Calculated properties

* inverse Heusler Fe2CoSi (F-43m): DFT-HSE06 density of states N(E) averaged over approximately EF ± 0.4 eV 0.488 states/eV per atom, spin polarization around the Fermi energy -50.70 %, largest atomic spin magnetic moment 3.006 Bohr magnetons
* SrAl4O7 (C2/c), Mo substituting for Sr, 1 in 4: DFT-r2SCAN total spin moment per cell 4 Bohr magnetons, largest atomic spin magnetic moment 2.610 Bohr magnetons
* orthorhombic copper germanate, 2D sheet, 1 monolayer: PBEsol+DMFT (remark: not the ground state) calculated band gap 3.40 eV; vs expt.: bulk CuGeO3 (orthorhombic chain germanate, Pmma): band gap = 3.5 eV (optical absorption)
* tetragonal BaAg3In (I4mm), (100) face, 7.5 Å thin film: DFT-HSE06 density of states N(E) averaged over approximately EF ± 0.2 eV 0.539 states/eV per atom
* InAl4As2Sb3 (Cm), (010) surface, 8.5 Å film: HSE12 calculated Eg (direct) 1.948 eV
* orthorhombic Tl2AlF5 (Cmcm): DFT (LDA) calculated largest eigenvalue gap in the neighborhood of the Fermi level 3.865 eV, calculated HOMO-LUMO gap 3.865 eV
* tetragonal ZrTa2Nb3 (P4/mmm), neutral missing Zr atom (VZr), 24-atom simulation cell: DFT-r2SCAN average displacement of first-nearest-neighbor atoms away from the defect site -0.013 Å, largest displacement magnitude among host-lattice atoms 0.066 Å
* monoclinic Sb6S4Te5 (Cm), 2D sheet, 1 monolayer: r²SCAN+rVV10+SOC (remark: doubtful) ionisation energy 5.21 eV
* infinite-layer SrCuO2, Si-for-Cu substitution (SiCu), dopant: Si, 12.5%: DFT-r2SCAN doped-site bond distance d_avg, averaged over the 4 nearest neighbours 1.617 Å, change in cell volume per atom 4.293 %
* tetragonal Hf4CuGa (P4/mcc), neutral missing Hf atom (VHf), 24-atom cell, μi = μi(pure element): DFT-r2SCAN defect formation energy 2.92 eV
* trigonal NaGeBiTe3 (P3m1), neutral Bi self-interstitial (Bi_i), 24-atom simulation cell: SCAN+rVV10 (remark: doubtful: the moment doesn't fit the electron count, so bands are partly filled on this k-mesh) total spin moment per cell 0.564 Bohr magnetons, largest atomic spin magnetic moment 0.052 Bohr magnetons
* trigonal Ti3Pt2NiSi3 (P3m1): DFT-PBEsol C13 111.4 GPa, C33 308.3 GPa, C44 74.23 GPa, νH 0.304, polycrystalline longitudinal elastic wave velocity vl 5.950 km/s, transverse elastic wave velocity in the polycrystal 3.157 km/s
* SnGe2 (Imma), (110) surface, 8.0 Å film, hydrogen-capped: vdW-DF3-opt2 (remark: doubtful: it includes the strain energy of another functional's geometry) surface energy referenced to the bulk and molecular H2 0.507 J m⁻²
* monoclinic CaMg2Al2N4 (Cm): DFT-r2SCAN heat of formation -1.28 eV atom⁻¹
* trigonal TaNb6MoC4 (P3m1): r²SCAN+SOC density of states N(E) averaged over approximately EF ± 0.4 eV 0.390 states/eV per atom
* tetragonal MgAg2SiS4 (I-42m), (100) face, 8.2 Å thin film: HSEsol calculated Eg (direct) 1.660 eV
* tetragonal Ti2Al3 (P4/m), (110) face, 13.3 Å thin film: DFT-HSE06 calculated band gap 0.00 eV
* orthorhombic Mn6Ga5Al (Cmmm): DFT-HSE06 density of states N(E) averaged over approximately EF ± 0.4 eV 0.374 states/eV per atom, spin polarization around the Fermi energy -39.35 %, largest atomic spin magnetic moment 3.758 Bohr magnetons
* zinc silicate phase II, Zr-for-Zn substitution (ZrZn), substitution level 1/8: DFT-HSE06 calculated largest eigenvalue gap in the neighborhood of the Fermi level 2.761 eV, calculated HOMO-LUMO gap 2.761 eV; vs expt.: undoped Zn2SiO4 (willemite, R-3): band gap = 5.4 eV
* tetragonal LaMn4Al8 (I4/mmm), neutral La self-interstitial (La_i), 26-atom cell, μi = μi(pure element): MACE-MPA-0 (machine-learned potential) (remark: not the ground state; doubtful) defect formation energy 5.61 eV
* rhombohedral La2PbSnO6 (R3): B3PW91 calculated largest eigenvalue gap in the neighborhood of the Fermi level 4.283 eV, calculated HOMO-LUMO gap 4.283 eV
* orthorhombic Ca2Pt3PdZn4 (C222), Al-for-Zn substitution (AlZn) (site 2 of 3), substitution level 1/12: DFT-r2SCAN ΔE_sub -0.81 eV
* tetragonal SFRO (Sr2FeReO6) (I4/m), K-for-Sr substitution (KSr), substitution level 1/6: DFT-r2SCAN (remark: doubtful) lattice constant a 5.558 Å, lattice constant c 7.881 Å, doped-site bond distance d_avg, averaged over the 12 nearest neighbours 2.817 Å, change in cell volume per atom -0.289 %
* orthorhombic cesium peroxide (CsO) (Cmce), (110) face, 15.9 Å thin film: DFT-r2SCAN surface energy γ 0.25 J m⁻²
* ScNb2Al (P4/mmm), Mg substituting for Sc, 1 in 8: DFT-PBEsol density of states N(E) averaged over approximately EF ± 0.4 eV 0.841 states/eV per atom
* monoclinic SnPt3S3Se5 (Pm), neutral missing Pt atom (VPt) (next to 1 S and 5 Se), 24-atom cell, μi = μi(pure element): rev-vdW-DF2 (remark: doubtful: it includes the strain energy of another functional's geometry) defect formation energy 3.18 eV
* orthorhombic MnPd2Pt2Zn3 (Pmmm): DFT-r2SCAN average distance from Pt to its 12 nearest neighbors 2.737 Å
* orthorhombic Cd2OSe (Cmc21), (110) face, 3.6 Å thin film: DFT (LDA) electron affinity 3.98 eV
* orthorhombic Mg2Cd3STe4 (Imm2), (100) face, 9.0 Å thin film: DFT-HSE06 electron affinity 3.43 eV
* Ba4Mo2S5O3 (C2/m): PBEsol+DMFT maximum dynamically screened moment of a d shell in the paramagnetic state 1.242 Bohr magnetons, instantaneous d-shell moment (maximum over sites) 2.066 Bohr magnetons, effective mass enhancement 2.354
* hexagonal In3GaSe4 (P-6m2), S-for-Se substitution (SSe) (site 1 of 4), substitution level 1/24: r²SCAN+D4 ΔE_sub -0.09 eV
* SnNb2O6 (C2/c): DFT-HSE06 calculated band gap 2.66 eV; vs expt.: optical gap = 2.3 eV (powder, diffuse reflectance)